Computed values

r2SCAN-L run on CdCu₂GeTeSe₃ (space group Cm) finished: volume = 25 Å3/atom
DFT (PBEsol) run on Ti2Mo2CN3 (space group Imm2) finished: volume = 10 Å3/atom
DFT-LDA run on B₂CO (space group I4̄2d), at p = 2.5 GPa finished: volume = 6 Å3/atom
PET-OMat-S (machine-learned potential) run on Rb2K2SeS (space group Pmn21), +0.5% biaxial strain in the (010) plane finished: volume = 36 Å3/atom
DFT-LDA run on W₂N (space group P6₃/mmc), +3% equibiaxial strain in (101̄0) finished: volume = 12 Å3/atom
DFT (PBEsol) run on Ag2Ga2SSe3 (space group C2), +0.8% biaxial strain in the (001) plane finished: volume = 23 Å3/atom
PET-OMAD-S (machine-learned potential) run on SbTe₅ (space group P2/m) finished: volume = 31 Å3/atom
DFT (PBEsol) run on Hg5S4Se (space group I4/mmm) finished: volume = 21 Å3/atom
r2SCAN meta-GGA run on Mg₂Cd₄Se₅Te (space group P3m1) finished: volume = 29 Å3/atom
DFT (PBEsol) run on SnP₃ (space group Pmm2) finished: volume = 19 Å3/atom [measured: SnP3 (R-3m): volume = 20.65 Å³/atom (diffraction)]
WC run on BaScAu₂Ga₂ (space group P3̄m1) finished: volume = 23 Å3/atom
DFT (PBEsol) run on YLuPAsO8 (space group I-4m2) finished: volume = 12 Å3/atom
DFT-LDA run on L21 MnCo₂Al, +2.4% equibiaxial strain in (111) finished: volume = 11 Å3/atom
DFT (PBEsol) run on Mg₂NBr (space group R3̄m) finished: volume = 15 Å3/atom
DFT-LDA run on SrAg₂GaAl (space group Imm2) finished: volume = 21 Å3/atom
DFT (PBEsol) run on NbNi (space group Cmcm) finished: volume = 14 Å3/atom
r2SCAN meta-GGA run on MgLa2 (space group Cmcm) finished: volume = 34 Å3/atom
r2SCAN meta-GGA run on GaAl₃N₃As (space group Pm) finished: volume = 13 Å3/atom
PET-MAD-S 1.6 (machine-learned potential) run on FeB₂ (space group P6₃/mmc) finished: volume = 8 Å3/atom [measured: FeB2 (P6/mmm): volume = 8.12 Å³/atom (diffraction)]
vdW-DF-cx run on InMgF₃ (space group Pm3̄m) finished: volume = 14 Å3/atom
r2SCAN+D3(BJ) run on Sr₃Bi₂O₄Te₂ (space group R3̄m) finished: volume = 22 Å3/atom
rVV10 run on Bi₂Te₃ (space group Pnma) finished: volume = 36 Å3/atom [measured: Bi2Te3 (R-3m): volume = 33.87 Å³/atom (diffraction)]
HSE12s run on ZnHg₃Te₄ (space group Amm2) finished: volume = 34 Å3/atom
WC run on GaN, +2.4% [112̄0] uniaxial strain finished: volume = 12 Å3/atom [measured: unstrained GaN (P63mc): volume = 11.52 Å³/atom (diffraction)]
r2SCAN meta-GGA run on GaAl₃As₄ (space group P4̄3m) finished: volume = 23 Å3/atom
r2SCAN meta-GGA run on InGaSbAs (space group P4/nmm) finished: volume = 24 Å3/atom
r2SCAN meta-GGA run on Be2Zn2Se3Te (space group R3m) finished: volume = 21 Å3/atom
HSE06 hybrid DFT run on SrPb₅Se₆ (space group C2/m), at p = 1.5 GPa finished: volume = 29 Å3/atom
AM05 run on B1 SrO, at p = 4 GPa finished: volume = 16 Å3/atom [measured: SrO (Fm-3m) at ambient pressure: volume = 14.99 Å³/atom (diffraction)]
DFT (PBEsol) run on Ba₄MgTe₅ (space group I4/mmm) finished: volume = 39 Å3/atom
PET-OMat-S (machine-learned potential) run on InGa₂Al₂N₅ (space group Cm) finished: volume = 12 Å3/atom
BLYP run on bcc Sr (remark: doubtful: the pseudopotential, basis or grid may have caused an error) finished: volume = 53 Å3/atom [measured: Sr (Fm-3m): volume = 56.32 Å³/atom (diffraction)]